DFT results

According to DFT-PBE, LiCu (R-3m) has a unit-cell parameter a of 2.617 Å, a unit-cell edge length c of 13.03 Å, a mass density of 4.544 g cm⁻³ and a mean nearest-neighbor separation of 2.617 Å. According to DFT-PBEsol, CaCo4O8 (R-3m, no. 166) has a DOS near EF (about ±0.4 eV) of 0.562 states/eV per atom, a spin polarisation of the electronic states near the Fermi level of -61.56 % and a largest single-site spin moment (m_max) of 0.412 μ_B. According to DFT-HSE06, SnSiO4 (F-43m, no. 216) has a calculated smallest direct gap of 4.848 eV. According to WC, HfTiN2 (P4/mmm, no. 123) has a DOS near EF (about ±0.2 eV) of 0.392 states/eV per atom and a ⟨vF⟩ of 7.659 10⁵ m/s. According to BLYP, SnSiGe2 (I-42d) (-3% biaxial strain in the (001) plane) has a cell volume per atom of 26.4 Å³/atom. At the DFT (LDA) level, ScAlO3 (R3, no. 146) (-1.5% (0001) biaxial strain) (remark: doubtful: the k-points may have missed a band edge, or a crossing of bands) shows an average electron effective mass of 2.52 m_e. According to DFT-PBEsol, VMoSe2 (P-3m1, no. 164) (remark: doubtful: it includes the strain energy of another functional's geometry) has an enthalpy of formation of -0.30 eV/atom. At the MACE-MPA-0 (machine-learned potential) level, Sr2RuSnO6 (I4/m, no. 87) (+0.5% (100) biaxial strain) (remark: not the ground state) shows a cell volume per atom of 13.3 Å³/atom. At the DFT-PBEsol level, InGa3N2As2 (Pm, no. 6) (+0.75% (001) biaxial strain) shows a unit-cell parameter a of 6.116 Å, a lattice parameter b of 3.607 Å, a unit-cell edge length c of 6.366 Å, a mass density of 5.937 g cm⁻³, a mean nearest-neighbor separation of 2.134 Å and a min. Ga–1NN distance of 1.979 Å. According to rSCAN, Pb2SnS2Se (Imm2, no. 44) (uniaxial [100] strain of +2%, laterally clamped) (remark: doubtful: the gap is so narrow that the bands may be crossed or inverted) has a calculated smallest direct gap of 0.154 eV. According to DFT-r2SCAN, TaVO5 (P21/m, no. 11) (5 GPa) has a unit-cell parameter a of 3.863 Å, a lattice parameter b of 3.693 Å, a unit-cell edge length c of 12.32 Å, a mass density of 5.895 g cm⁻³, a mean nearest-neighbor separation of 1.799 Å and a min. V–1NN distance of 1.600 Å. At the MACE-MPA-0 (machine-learned potential) level, Sr2TiMnO6 (Fm-3m) shows a cell volume per atom of 11.9 Å³/atom. According to DFT-PBE, HfZr (P-6m2, no. 187) (4.5 GPa) has a DOS near EF (about ±0.2 eV) of 0.890 states/eV per atom and a ⟨vF⟩ of 3.092 10⁵ m/s. At the DFT-PBE level, zinc-blende AlAs (F-43m) (-3% biaxial strain in the (001) plane) (remark: without LO-TO splitting) shows a highest phonon wavenumber at q = 0 (without LO–TO splitting) of 362 cm⁻¹. Experimentally, unstrained AlAs (zinc blende, F-43m) has a highest zone-centre phonon of 363 cm⁻¹ (Raman). At the DFT (LDA) level, Mg2STe (P3m1, no. 156) shows a cell volume per atom of 27.2 Å³/atom. According to DFT-PBEsol, PdCo3 (Pm-3m, no. 221) has a lowest ω_opt(Γ) (< 0 if imaginary) of 103.8 cm⁻¹. At the DFT-PBE level, AlLuO3 (P3m1) shows a cell volume per atom of 12.2 Å³/atom. At the DFT-PBEsol level, HfVTi2O8 (Cmmm, no. 65) (uniaxial [100] strain of -1.6%) shows a unit-cell parameter a of 6.433 Å, a lattice parameter b of 6.549 Å, a unit-cell edge length c of 6.012 Å, a mass density of 5.942 g cm⁻³, a mean nearest-neighbor separation of 1.937 Å and a min. O–1NN distance of 1.891 Å. According to DFT-PBE, Fe3CoB4 (Pm) (-2.25% biaxial strain in the (001) plane) has a DOS near EF (about ±0.2 eV) of 0.623 states/eV per atom, a spin polarisation of the electronic states near the Fermi level of -68.90 %, a largest single-site spin moment (m_max) of 1.341 μ_B and an avg. in-plane stress (+ = tension) of -10.78 GPa. According to DFT-PBEsol, Ni3Cu5 (P2/m) (remark: doubtful) has a DOS near EF (about ±0.2 eV) of 0.875 states/eV per atom. According to PW91, MgCdZn3S5 (R3m) has a hole eff. mass (directional harmonic avg.) of 0.560 m_e. According to MACE-MPA-0 (machine-learned potential), InGaAsSb (Cm, no. 8) has a cell volume per atom of 29.8 Å³/atom. At the DFT-PBE level, Ga2NP (P-4m2) shows a VRH shear modulus G of 64.95 GPa, a Hill Young's modulus EH of 161.9 GPa, a single-crystal elastic constant C11 of 206.4 GPa, a single-crystal elastic constant C12 of 38.91 GPa, a single-crystal elastic constant C13 of 76.19 GPa and a single-crystal elastic constant C33 of 161.0 GPa. According to rev-vdW-DF2, Ge2Ga2Te5 (P-3m1) has a unit-cell parameter a of 4.121 Å, a unit-cell edge length c of 16.62 Å, a mass density of 6.269 g cm⁻³ and a mean nearest-neighbor separation of 2.841 Å.